Formula	Space group	System	Theory	Remark	Result	experiment
SnCdF6	R-3	under biaxial strain of +3% in the (0001) plane	PET-MAD-S 1.6 (machine-learned potential)	doubtful: it relaxed to a cell whose proportions differ from the given one's by over 8%	E_strain 1.401 meV atom⁻¹; average of the two in-plane principal stresses (tension taken as positive) 0.433 GPa	-
α-Si3N4	P31c	-1.5% biaxial strain in the (0001) plane	DFT-PBE	doubtful	E_strain 7.302 meV atom⁻¹	-
CuMgCl4	-	2D sheet	hybrid DFT (HSE06)	-	highest spin moment of any atom 0.667 Bohr magnetons	-
Ti2MgS4	Fd-3m	at 9 GPa	DFT-PBEsol	-	atomic volume 17.4 Å³/atom	-
V4ZrN5	Immm	under uniaxial strain of +2.4% in the [100] direction, other dimensions fixed	DFT (r2SCAN)	doubtful	E_strain 7.657 meV atom⁻¹	-
Ti2WGe6	C222	-	MACE-MPA-0 (machine-learned potential)	-	arithmetic mean of the Voigt and Reuss shear moduli 98.99 GPa; Hill-averaged Young's modulus 244.7 GPa; isotropic Poisson ratio (VRH) 0.236; speed of sound (longitudinal, polycrystalline) 5.851 km/s; transverse sound velocity vt of the polycrystalline aggregate 3.440 km/s; Debye temperature from elastic constants 452.6 K	-
ordered CuIn0.5Ga0.5O2	P-3m1	-	DFT-PBE	-	electron band mass 0.46 m_e	-
Li5In3O4	C2/m	-	WC	-	electronic DOS in a window of about ±0.4 eV centered on the Fermi energy 0.184 states/eV per atom	-
In3Mn6LiSb3	P-6m2	-	SevenNet-0 (machine-learned potential)	-	elastic stiffness coefficient c44 30.82 GPa	-
O3-NaCoO2	R-3m	-	DFT-PBEsol	-	atomic volume 9.3 Å³/atom	-
ordered ZnS0.5Se0.5	R3m	-	Stillinger-Weber (force field)	-	atomic volume 21.4 Å³/atom	-
IrLiCs2C6N6	Fm-3m	under biaxial strain of +3.6% in the (001) plane	mBJ	doubtful	electron band mass 2.25 m_e	-
cuprostibite (dicopper antimonide)	-	under biaxial strain of -0.75% in the (001) plane	DFT (LDA)	-	atomic volume 15.2 Å³/atom	unstrained Cu2Sb (P4/nmm): volume 16.28 Å³/atom (diffraction)
TiSiO4 (titanium orthosilicate)	P-3m1	-	MACE-MPA-0 (machine-learned potential)	-	atomic volume 20.6 Å³/atom	-
AgPt	P6_3/mmc	-	EAM (force field)	-	elastic stiffness coefficient c44 39.41 GPa; isotropic Poisson ratio (VRH) 0.368; speed of sound (longitudinal, polycrystalline) 3.932 km/s; transverse sound velocity vt of the polycrystalline aggregate 1.797 km/s; Debye temperature from elastic constants 242.5 K	-
ordered Ta1.5Nb0.5TiC3	C2	-	MACE-MPA-0 (machine-learned potential)	-	arithmetic mean of the Voigt and Reuss shear moduli 214.7 GPa; Hill-averaged Young's modulus 528.9 GPa	-
LaRu3Si2	P6/mmm	at 4 GPa	DFT (r2SCAN)	doubtful: it relaxed to a cell whose proportions differ from the given one's by over 8%	minimum optical phonon frequency ω_min at the Γ point (imaginary modes negative) 62.96 cm-1	-
ordered GaSe0.5S0.5	-	2D sheet	hybrid DFT (HSE06)	-	calculated band gap Eg 3.20 eV	-
ordered InTe0.25Se0.5S0.25	Fmm2	under biaxial strain of -3% in the (001) plane	DFT (r2SCAN)	-	E_strain 10.45 meV atom⁻¹; average of the two in-plane principal stresses (tension taken as positive) -1.977 GPa	-
KC	F-43m	-	TPSS	doubtful: it includes the strain energy of another functional's geometry	ΔE relative to I41/acd 2897 meV atom⁻¹	-
Hf3S4Se2	Cm	under biaxial strain of +0.5% in the (010) plane	SevenNet-0+D3(BJ) (machine-learned potential)	-	E_strain 0.315 meV atom⁻¹; average of the two in-plane principal stresses (tension taken as positive) 0.443 GPa	-
ordered Hg0.5Zn0.5O	P3m1	-	DFT (r2SCAN)	-	atomic volume 14.2 Å³/atom	-
Zr2TiO6	P-3m1	in the unit cell of HfZr2O6	HSEsol	-	calculated band gap Eg 3.27 eV	-
CrPCl	-	2D sheet, uniaxial strain εyy = +2%, y in-plane and ⊥ shortest lattice vector	WC	doubtful	ionization energy 6.16 eV	-